Calculated properties

- GaAl2B2N5 (space group R3m): LDA calculated Eg (direct) 3.818 eV
- KBa2TaO5 (space group Immm): HSE calculated Eg (direct) 4.776 eV
- SrRbH2F (space group #123), on the lattice of RbCaH2F: r2SCAN-L calculated Eg (direct) 2.698 eV
- Sc2O2S (space group #164), -4.5% uniaxial strain along [0001], other dimensions held: WC calculated Eg (direct) 2.941 eV
- PbTl2HgCl4 (space group #12), -3% biaxial strain in the (100) plane: GW (G0W0 from HSE06) calculated Eg (direct) 3.947 eV
- CoAg3C6N6 (space group P-31m): MGGAC calculated Eg (direct) 3.728 eV
- KRbSeS (space group #156), on the lattice of CsKSeS: PBE0 calculated Eg (direct) 2.909 eV
- orthorhombic ScLaO3, +1.6% biaxial strain in the (001) plane: RS-DDH calculated Eg (direct) 6.362 eV; vs observed: unstrained ScLaO3 (Pnma): band gap 6.0 eV (onset of optical conductivity)